Simulation summary

crystal	symmetry	system	functional	remark	result	measured
Be₂Zn₃S₄Se	No. 119	-	PBE0+SOC	-	cell volume per atom 18.1 Å^3/atom	-
Zr₂WMo₃N₆	No. 149	-	PET-OMat-S (machine-learned potential)	-	cell volume per atom 10.8 Å^3/atom	-
akimotoite (MgSiO₃)	-	-	r2SCAN+D3(BJ)	-	energy per atom referenced to the Cmcm structure -128.8 meV per atom	-
WMoIrCo	No. 47	-	PBEsol	-	polycrystalline transverse sound velocity 3.219 km/s; Debye temperature ΘD from the average sound velocity 446.4 K	-
MgY₃N	No. 221	-	PET-OMAD-S (machine-learned potential)	-	G_Hill 50.68 GPa; Young's modulus E in the Hill approximation 124.2 GPa; elastic modulus C11 132.4 GPa; elastic modulus C12 46.97 GPa; elastic modulus C44 56.78 GPa; Poisson's ratio (Hill) 0.226	-
SO₂	No. 41	P = 3 GPa	BEEF-vdW	without LO-TO splitting	highest phonon wavenumber at q = 0 (without LO–TO splitting) 1243 1/cm	SO2 (Aea2) at ambient pressure: highest zone-centre phonon = 1322 cm⁻¹ (infrared absorption)
CoAgSn4	P4/mmm	-	r2SCAN	-	ΔEf 0.11 eV/atom	-
KRbLi2ZrTe4	P2	-	B1WC	doubtful: it includes the strain energy of another functional's geometry	ΔE_mix vs. C222 Rb₂Li₂ZrTe₄ and C222 K₂Li₂ZrTe₄ 0.276 meV per atom	-
AuBiTe₂	No. 166	lattice fixed to that of InBiTe₂	rev-vdW-DF2	without LO-TO splitting	highest phonon wavenumber at q = 0 (without LO–TO splitting) 82 1/cm	-
ordered Cs₁.₅Li₁.₅As	No. 166	-	SCAN+rVV10	-	cell volume per atom 33.3 Å^3/atom	-
Mn₂CrSn	No. 216	-	LDA (VWN)	-	theoretical energy band gap 0.00 eV	-
Lu2Al2GaN5	R-3m	-1.2% uniaxial strain along [1-100]	PBEsol	-	E_strain 1.404 meV per atom; σ_uniaxial (tensile > 0) -3.629 GPa	-
Ti₃Pt₃Ge₂Si	No. 119	-	LDA (VWN)	-	harmonic average of the effective mass of holes over crystal directions 0.680 mₑ	-
SrPd₇	No. 225	-	LDA	-	theoretical energy band gap 0.00 eV	-
MnCo₂Pt	No. 123	-	mBEEF	-	cell volume per atom 13.0 Å^3/atom	-
La3Bi2Te	Immm	-	r2SCAN	-	cell volume per atom 36.1 Å^3/atom	-